At the AM05 level, InCdAsS (space group R3m, rhombohedral) shows an enthalpy of formation of -0.38 eV/atom.
According to DFT-r2SCAN, RhV₈ (space group I4/mmm, tetragonal) (uniaxial [001] strain of +2.4%, laterally clamped) has a density of states within about 0.2 eV of the Fermi energy of 1.114 states/eV per atom, an E_strained − E_unstrained of 6.752 meV atom⁻¹ and an applied uniaxial stress (σ > 0 for tension) of 7.139 GPa.
At the DFT-HSE06 level, SrWS4 (space group I41/a) shows a calculated E_g^dir of 2.096 eV.
At the rVV10 level, MnTiTe₄ (space group P3̄m1, trigonal) shows a density of states within about 0.2 eV of the Fermi energy of 0.628 states/eV per atom, a near-E_F spin polarization of -13.62 % and a largest on-site spin moment of 3.008 Bohr magnetons.
At the HISS level, Li₂Ta₃ (space group I4/mmm, tetragonal) (remark: without LO-TO splitting) shows a top zone-centre optical mode of 416 1/cm.
At the PET-OMAD-S (machine-learned potential) level, Sn₂InPtBa (space group Imm2, orthorhombic) (ε_biax = +0.8% in the (001) plane) shows an E_strained − E_unstrained of 0.724 meV atom⁻¹ and an average in-plane stress (tensile positive) of 0.558 GPa.
At the DFT-PBEsol level, AuNbTiSc (space group P4mm, tetragonal) shows an atomic volume of 17.8 Å³/atom.
At the DFT-HSE06 level, Ga₃V₂Ti (space group Cmmm, orthorhombic) (ε_[010] = +2.4%, uniaxial) shows a density of states within about 0.2 eV of the Fermi energy of 0.313 states/eV per atom, an E_strained − E_unstrained of 3.079 meV atom⁻¹ and an applied uniaxial stress (σ > 0 for tension) of 2.925 GPa.
At the DFT-r2SCAN level, GaNaGeS₄ (space group I4̄, tetragonal) shows a conduction-band effective mass of 0.49 mₑ.
At the r2SCAN+SOC level, TaGeSi (space group Cmmm) shows an enthalpy of formation of -0.24 eV/atom.
At the SevenNet-l3i5 (machine-learned potential) level, CdS (cadmium(II) sulfide) (space group P3₁21, trigonal) shows an atomic volume of 23.3 Å³/atom. When CdS (F-43m) is measured, the volume is 24.81 Å³/atom (diffraction).
At the DFT-PBEsol level, Zn₂PtSr (space group R3̄m, rhombohedral) shows a K_0 of 65 GPa.
According to DFT-r2SCAN, orthorhombic nickel monogermanide (space group Pnma, orthorhombic) (ε_biax = +0.8% in the (010) plane) has a maximum first-shell bond length around germanium of 2.496 Å and a strain perpendicular to the (010) plane of -1.125 %.
At the DFT (LDA) level, ordered Cd₀.₇₅Hg₀.₂₅O (space group Pm3̄m, cubic) shows an atomic volume of 12.9 Å³/atom.
According to DFT-PBEsol, In₄BPSb₄ (space group R3m, rhombohedral) has an atomic volume of 29.3 Å³/atom.
At the DFT-HSE06 level, AuMoTi₂ (space group Fm3̄m, cubic) shows an atomic volume of 15.9 Å³/atom.